DFT results

Within r²SCAN, Au1 Pt2 Zn1 in R3̄m, #166 is found to have a V/N of 15.4 Å3/atom.
P4 Ti1 in C2/c, #15 was studied in r²SCAN, where its V/N equals 17.3 Å3/atom.
Cu1 Ni1 Rh4 in P4/mmm, #123 was studied in r²SCAN, where its V/N equals 13.0 Å3/atom.
Within r2SCAN+rVV10, Mn1 Se4 Y2 in Fd3̄m, #227 is found to have a V/N of 27.4 Å3/atom.
Within r2SCAN+rVV10, ReCO₄N₃H₆ in P1̄, #2 is found to have a V/N of 9.9 Å3/atom. Measurements on it find a volume of 10.30 Å³/atom (100 K, diffraction).
Bi1 La5 Te5 in C2/m, #12 was studied in r2SCAN+rVV10, where its V/N equals 37.0 Å3/atom.
La2Au15Sn2 in R-3m was studied in r²SCAN, where its V/N equals 20.4 Å3/atom.
KTaP2O6(P2O7) in P212121 was studied in r²SCAN, where its V/N equals 14.1 Å3/atom.